α-Si3N4, Mg substituting for Si, 6c site at fractional coordinates (0.09, 0.83, 0.29), growth optimized for forming this defect | r2SCAN with HSE06 band edges (remark: further charges may be stable) | formation energy (charge -1, Fermi level at VBM): 6.17 eV | formation energy (charge -2, Fermi level at VBM): 8.08 eV
Ba5Sn3 in I4/mcm, (112) surface, ending in 2 Ba over Ba | DFT (r2SCAN) | work function Φ: 2.01 eV
rhombohedral RbGdS2 in No. 166, (10-14) surface plane, terminated by S over RbGd | r2SCAN+rVV10 | displacement of surface sulfur atoms away from the middle of the slab: -0.03 Å
tetragonal LaMoAsO in No. 129, (102) surface plane, terminated by MoO over As | DFT (r2SCAN) | displacement of surface molybdenum atoms away from the middle of the slab: -0.60 Å | displacement of surface oxygen atoms away from the middle of the slab: 0.08 Å
baddeleyite-type HfO2, defect pair of Sr substituting for Hf and Lu substituting for Hf | hybrid DFT (HSE06) (remark: the host may rearrange around Lu_Hf–Sr_Hf(+2); shallow levels aren't counted) | highest stable charge state: 2 e
MnCu4In in P63mc, (10-11) surface, ending in MnCu over Cu | DFT (r2SCAN) | work function Φ: 4.29 eV
modified spinel Mg2SiO4, (120) surface plane, terminated by 2 O (out of Mg4O8) over Si, Mg4O6 (out of Mg4O8) and Si, from the bulk band edges | DFT (r2SCAN) | valence band maximum below the vacuum level: 7.13 eV
orthorhombic RhGa3 in No. 63, (111) surface plane, terminated by Ga over Ga and Ga | DFT (r2SCAN) | work function Φ: 4.30 eV
rhombohedral InTe in No. 166, F substituting for Te, optimal growth conditions for forming the defect | r2SCAN+rVV10 with HSE06 band edges | formation energy (charge +1, Fermi level at VBM): 1.08 eV | formation energy (charge 0, Fermi level at VBM): 1.47 eV | formation energy (charge -1, Fermi level at VBM): 1.63 eV
monoclinic MoAs2 in No. 12 | DFT (r2SCAN) | volume per atom: 17.0 Å³/atom; vs lab value: MoAs2 (C2): volume = 16.77 Å³/atom (diffraction)
defect chalcopyrite ZnGa2S4 in No. 82, H in an interstitial position | DD-RSH-CAM | (-/+) charge transition level above the VBM: 3.01 eV | (-/+) charge transition level below the CBM: 1.14 eV
zinc-blende ZnS, defect pair of the Zn vacancy and Al substituting for Zn | DFT (r2SCAN) | metastable (-/0) charge transition level above the VBM: 0.30 eV